Computed values

[MACE-MPA-0 (machine-learned potential)] Mo2RhPt [Pmm2], -1.6% biaxial strain in the (100) plane: volume = 15 Å³/atom
[PBE] Ge₃Hf₃N₈ [P6̄, #174]: elastic Debye temperature = 322.7 K
[PBE+U] CaNiSi₂O₆ [C2/c, #15], uniaxial strain ∥ [001]: +2%, transverse dimensions constant: net magnetic moment = 0.2 μB/atom
[PW91] Hf₄AgZnAl₆ [C2/m, #12], shear strain of +1.5% between the [010] and [100] directions: density of states within about 0.4 eV of the Fermi level = 0.563 states/eV per atom
[PET-MAD-S 1.6 (machine-learned potential)] ordered W₀.₅Mo₀.₅N [P3m1, #156], -1% biaxial strain parallel to (101̄0): energy relative to the unstrained cell = 3.355 meV/atom, mean in-plane stress, positive in tension = -4.391 GPa
[PBEsol] CoCu [P63/mmc]: volume = 11 Å³/atom
[PET-MAD-S 1.6+D3(BJ) (machine-learned potential)] YSc₂InN₄ [Cccm, #66]: shear modulus (Hill average) = 125.2 GPa, Young's modulus (Hill average) = 305.0 GPa, highest zone-centre vibration of the computed cell = 671.4 cm⁻¹, energy relative to the I4/mmm order = -18.15 meV/atom
[PBEsol] ScMo₂Cr [P2/m, #10], +2% biaxial strain parallel to (100): longest distance from Cr to its first shell of neighbours = 2.756 Å, strain normal to the (100) plane = -2.152 %
[r2SCAN] ordered Hf₀.₅Ti₀.₅O₂ [P4̄m2, #115], fixed HfSnO₄ cell: hole mass (harmonic mean over directions) = 1.573 m_e
[SevenNet-0 (machine-learned potential)] NaAgS [Pnma, #62]: shear modulus (Hill average) = 10.50 GPa, Young's modulus (Hill average) = 27.23 GPa, Poisson's ratio (Hill average) = 0.297, longitudinal speed of sound in a polycrystal = 3.093 km/s, transverse speed of sound in a polycrystal = 1.663 km/s, elastic Debye temperature = 192.3 K
[LDA] GaBP2 [P-6m2]: bulk modulus = 58 GPa
[PBEsol] CoGa3 [P42/mnm], -1.5% uniaxial strain along [001], other dimensions held: energy relative to the unstrained cell = 2.091 meV/atom, uniaxial stress, positive in tension = -2.500 GPa
[PBEsol+D3] wurtzite ZnS [P63mc], +1.5% biaxial strain in the (10-10) plane: volume = 19 Å³/atom; vs observed: unstrained ZnS (P63mc): volume 19.81 Å³/atom (diffraction)
[PBEsol] L10 CoPt (remark: without LO-TO splitting): highest zone-center phonon frequency = 225 cm-1
[LDA] Ni₃Ag₃Al₂ [Pmm2, #25], +2% biaxial strain parallel to (001): computed band gap = 0.0 eV
[PBE] ordered PbS₀.₅Se₀.₅ [P4/mmm, #123], -2.4% biaxial strain parallel to (001): energy relative to the unstrained cell = 14.85 meV/atom, mean in-plane stress, positive in tension = -3.659 GPa
[r2SCAN] Hg₂GeSe₄ [I4̄, #82], +1.5% biaxial (100) strain at constant perpendicular cell length: energy relative to the unstrained cell = 2.356 meV/atom, mean in-plane stress, positive in tension = 0.981 GPa
[PBE0@PBE] beta-TaNO [P21/c], -1.2% uniaxial strain along [001]: computed smallest direct gap = 4.111 eV; vs observed: unstrained TaNO (P21/c): smallest direct gap 2.67 eV (powder, optical)
[r2SCAN] PbCaSn₂O₆ [P4/mmm, #123] (remark: doubtful): hole mass (harmonic mean over directions) = 1.712 m_e
[vdW-DF2] ordered Mg₀.₄Zn₀.₆O [R3m, #160], P = 8 GPa: hole mass (harmonic mean over directions) = 0.872 m_e
[PBEsol] ordered Ta₀.₂₅Nb₀.₇₅C [C2/m, #12], P = 1.5 GPa: volume = 11 Å³/atom
[PBE] GaAuH₂O₄ [Pm, #6]: computed band gap = 0.0 eV
[r2SCAN] Li₆SiMoO₈ [Pm, #6]: computed smallest direct gap = 2.955 eV
[r2SCAN] HfMoN₂ [P6̄m2, #187]: density = 11.68 g/cm³, mean distance to the nearest neighbour = 2.194 Å, lattice constant a = 2.984 Å, lattice constant c = 5.576 Å, mean distance from the Mo site to its 6 nearest neighbours = 2.171 Å
[PBEsol] TiHf2Si6 [C222], on the lattice of TiTa2Si6: mean distance to the nearest neighbour = 2.541 Å, mean distance from the Hf site to its 10 nearest neighbours = 2.686 Å
[LAK] LuScIn₂N₄ [Cm, #8]: volume = 13 Å³/atom
[PBEsol] Sr₂Zr₇O₁₆ [R3̄, #148]: computed band gap = 4.0 eV
[SevenNet-l3i5 (machine-learned potential)] Hf₃Mo₃Sn₂ [R32, #155], +1.2% biaxial strain parallel to (112̄0): energy relative to the unstrained cell = 3.140 meV/atom, mean in-plane stress, positive in tension = 2.187 GPa
[PBEsol] ScLuY2O6 [I-42m]: volume = 14 Å³/atom
[PBE] BiSbTe3, sheet (remark: without LO-TO splitting): highest zone-center phonon frequency = 162 cm-1
[PBEsol] TiTaSi₄ [C2/m, #12], -0.5% biaxial strain parallel to (001): lattice constant a = 13.52 Å, lattice constant b = 3.508 Å, lattice constant c = 7.194 Å, density = 6.643 g/cm³, mean distance to the nearest neighbour = 2.490 Å, shortest distance from Ti to its first shell of neighbours = 2.565 Å
[PET-OMAD-S (machine-learned potential)] Ag3As [P63cm], +4.5% biaxial strain in the (0001) plane, other dimensions held: energy relative to the unstrained cell = 38.01 meV/atom, mean in-plane stress, positive in tension = 6.717 GPa